First-principles data

Crystal	Space group	Theory	Remark	Result	lab value
Zr$_3$Si$_2$O$_4$	I4/mmm	PBE	-	bulk modulus K 170 GPa	-
TaAu$_2$CuTe$_4$	P$\bar{4}$2m	HSE06	-	calculated minimum direct energy gap 1.83 eV	-
AlNiCo	P$\bar{3}$m1	r2SCAN	-	E$_{form}$ -0.4 eV atom⁻¹	-
W6PdAl3	P4/mmm	PBE	-	average volume per atom 16 Å3/atom	-
caesium nickel bromide	P6$_3$/mmc	PBE	-	average volume per atom 33 Å3/atom	volume = 29.66 Å³/atom (100 K, diffraction)
ScNiLiAsO$_6$	R3	r2SCAN+U	-	calculated minimum direct energy gap 1.09 eV	-
CaMnTc2O6	Pmc21	r2SCAN+U	-	magnetic moment 0.0 μ_B/atom	-
boron orthophosphate	Cc	r2SCAN	-	calculated minimum direct energy gap 7.95 eV	-
Ta$_3$C$_2$N	R3m	r2SCAN	-	calculated VBM–CBM gap 0.0 eV	-
KTcO$_5$P	C2/c	r2SCAN	-	energy above the lowest-energy combination of other phases 37 meV/atom	-
Co$_2$MgCaH$_6$	P4/mmm	r2SCAN	-	E$_{form}$ -0.4 eV atom⁻¹	-
Cs2ScBr5	P4/mmm	G₀W₀@r2SCAN	-	minimum over k of E$_c$(k) − E$_v$(k) in r2SCAN-based G0W0 5.68 eV; smallest vertical gap minus band gap by single-shot GW on r2SCAN orbitals 0.06 eV	-
CsMnC$_3$N$_3$	I4/mmm	r2SCAN+rVV10	-	ρ$_{calc}$ 3.32 g/cm^3; energy above the lowest-energy combination of other phases 104 meV/atom; E$_{coh}$ 5.48 eV atom⁻¹	-
Sr$_3$Cs$_2$I$_8$	R$\bar{3}$m	r2SCAN	-	calculated minimum direct energy gap 4.23 eV	-
monoclinic germanium monoarsenide	-	rev-vdW-DF2	-	average volume per atom 24 Å3/atom	-
GaScO$_3$	P6$_3$/mmc	HSE06	-	E$_{form}$ -2.8 eV atom⁻¹	-
α-Ca(BH4)2	Fddd	DD-r2SCANH	-	offset of the lowest direct gap above the band gap computed with DD-r²SCANH 0.00 eV	-
WC	Pm-3m	r2SCAN	-	shear modulus 135 GPa; Young's modulus 353 GPa	WC (P-6m2): shear modulus = 270 GPa (ceramic, typical value), Young's modulus = 690 GPa (ceramic)
V4Cr2C3H3	C2/m	r2SCAN	-	largest atom-resolved magnetic moment 1.42 Bohr magnetons; μ$_{0M}$ 0.00 T; modulus of the electron spin polarization P(E$_F$) 0.0 %; energetic preference for ferromagnetism over the lowest-lying alternative ordering -7 meV per magnetic atom	-
lithium aluminum hexafluoride	R3	HSE06	-	calculated minimum direct energy gap 10.98 eV	-
CsMoO$_8$P$_2$	P2$_1$/c	r2SCAN+U	the magnetic order is undecided	magnetic moment 0.1 μ_B/atom	-
NbTaK$_2$O$_6$	R3m	the Bethe-Salpeter equation (on r2SCAN's bands)	-	E$_b$^BSE (lowest singlet exciton) 0.465 eV; energy of the first non-dark singlet exciton relative to the lowest singlet 55 meV; energy of the lowest singlet exciton relative to the lowest triplet 81.2 meV	-
RhLi	Pm$\bar{3}$m	r2SCAN	-	average volume per atom 12 Å3/atom	-
BaFe$_2$P$_2$O$_8$	P$\bar{1}$	r2SCAN	-	calculated VBM–CBM gap 0.8 eV	BaFe2P2O8 (R-3): optical gap = 1.5 eV (optical spectroscopy)